Calculated properties

wolframite-type nickel molybdate, titanium replacing molybdenum (TiMo), 1 out of 8 / HSE06 (remark: not the ground state; doubtful: it includes the strain energy of another functional's geometry) / energy of substitution 0.9 eV
K2CuNiF6 (I4/mmm), Pb substituting for Cu, 1 in 4 / TM (remark: doubtful: it includes the strain energy of another functional's geometry) / energy of substitution 0.2 eV
chalcopyrite-type zinc tin phosphide, copper replacing zinc (CuZn), 1 out of 8 / r²SCAN / calculated largest spacing between adjacent energy levels near the Fermi level 1.092 eV / calculated energy separation between the highest filled and lowest empty states 0.000 eV; vs observed: ZnSnP2 (chalcopyrite, I-42d): band gap 1.45 eV (300 K, direct, undoped)
Sn2Lu, (001) slab, with a thickness of about 8 Å / r2SCAN+SOC / E_vac − EF 4.0 eV
Cu3AuPd (C2/c), (001) face, 4.3-Å-thick slab / SevenNet-l3i5 (machine-learned potential) / surface energy σ 1.1 J/m2
TaTi3C (C2/m), boron replacing carbon (BC), 1 out of 6 / HSE06 / DOS within ~0.4 eV of EF 0.639 states/eV per atom
La5B2N4O2 (P-1), chlorine replacing oxygen (ClO), 1 out of 4 / r2SCAN+D3(BJ) / energy of substitution 3.0 eV
TiTaSn, (001) film, about 7 Å thick, with Pb for the outermost Sn / vdW-DF2 / calculated band-gap energy 0.0 eV
ordered Zn0.5Cd0.5SbTe2Cl (C2/m) / r²SCAN / hole conductivity effective mass (directional harmonic mean) 0.645 m_e
Sr2Ir4SnSb3 (C222), Cd substituting for Sb (5-fold site), 1 in 9 / r2SCAN+D3(BJ) / DOS within ~0.4 eV of EF 0.501 states/eV per atom
ordered Sc0.375Ga0.625N (I-4m2) / PBEsol / V/N 12 Å³/atom
Zn2HgTe3 (Cc), (010) face, 19.8-Å-thick slab / HSEsol (remark: doubtful: it includes the strain energy of another functional's geometry) / surface energy σ 0.3 J/m2
ScLuY2O6 (P21/c), (010) face, 10.9-Å-thick slab / HSE06 / surface energy σ 1.4 J/m2
TlLi (Pm-3m), (110) face, 21.7-Å-thick slab / r²SCAN / E_vac − EF 3.5 eV
AlCa3O (Pm-3m) / PBEsol / V/N 22 Å³/atom
AlCoMoTi (F-43m), niobium replacing titanium (NbTi), doped with 25% niobium / PBEsol (remark: doubtful) / total spin magnetic moment of the cell 8.998 μB
La2PdSn4 (Pm) / PBEsol / calculated band-gap energy 0.0 eV
Co2NiB (I-4) / r²SCAN / DOS within ~0.4 eV of EF 0.698 states/eV per atom / spin polarization near EF -49.15 % / largest on-site spin moment 1.795 μB
CuMgNaF6 (P312), (11-20) face, 7.7-Å-thick slab / HSE06 (remark: doubtful: the run may have ended in a false, metastable or unconverged electronic or spin state) / largest on-site spin moment 1.300 μB
Zr2Fe2In (P4/mbm), Ta substituting for Zr, 1 in 12 / r2SCAN+rVV10 / DOS within ~0.4 eV of EF 0.700 states/eV per atom / spin polarization near EF -8.70 % / total spin magnetic moment of the cell 20.35 μB / largest on-site spin moment 2.330 μB
Sc2PBi (P63/mmc), (11-20) face, 7.6-Å-thick slab / HSEsol+SOC (remark: doubtful: this k-mesh is coarse for a metal) / E_vac − EF 4.1 eV
ordered Ga0.5Al1.5NAs (Pm), neutral gallium-site vacancy (VGa), periodic cell with 32 atoms / r²SCAN / DOS within ~0.4 eV of EF 0.212 states/eV per atom
baddeleyite-type TiO2 (P21/c), Y substituting for Ti, 25% Y / PBEsol+U / total spin magnetic moment of the cell 1 μB / largest on-site spin moment 0.495 μB
antimony telluride (C2/m) / rev-vdW-DF2 / K0 35 GPa; vs observed: Sb2Te3 (R-3m): bulk modulus 40 GPa (equation of state with B' = 4.0)
indium sulfide (P1), tellurium replacing sulfur (TeS) (site 2 of 3), 1 out of 21 / rVV10 / unit-cell edge length a 3.878 angstrom / b-axis lattice constant 3.933 angstrom / c lattice constant 9.321 angstrom / mean dopant–neighbour distance over the 3 closest atoms 2.938 angstrom / change in average atomic volume 1.754 %
CuPt2 (Pnma), (001) face, 12.2-Å-thick slab / PET-OMAD-S (machine-learned potential) / surface energy σ 1.9 J/m2
ULi2Br6 (C2/m), (110) face, 11.4-Å-thick slab / TASK / electron affinity 5.0 eV
TaW3 (Immm) / LDA (remark: doubtful: it includes the strain energy of another functional's geometry) / formation energy -0.1 eV/atom
Ba3Ga3Si2NbO14 (P321), H substituting for O (site 1 of 3), 3.57% H / HSE06 (remark: doubtful: a missing or small moment may come from starting with too little spin, or none) / calculated largest spacing between adjacent energy levels near the Fermi level 5.047 eV / calculated energy separation between the highest filled and lowest empty states 0.000 eV
MoTiS2Te2 (P-6m2), antimony replacing molybdenum (SbMo), 1 out of 4 / MS-PBEl (remark: doubtful: it includes the strain energy of another functional's geometry) / energy of substitution 3.1 eV
Au2CaSi2 (I4/mmm), (100) face, 12.9-Å-thick slab / r²SCAN / average nearest-neighbour interatomic distance 2.575 angstrom / film thickness t from the outermost nuclear positions 11.09 angstrom / shortest interatomic distance 2.310 angstrom
In4Ca3O9 (R32) / r²SCAN / formation energy -2.3 eV/atom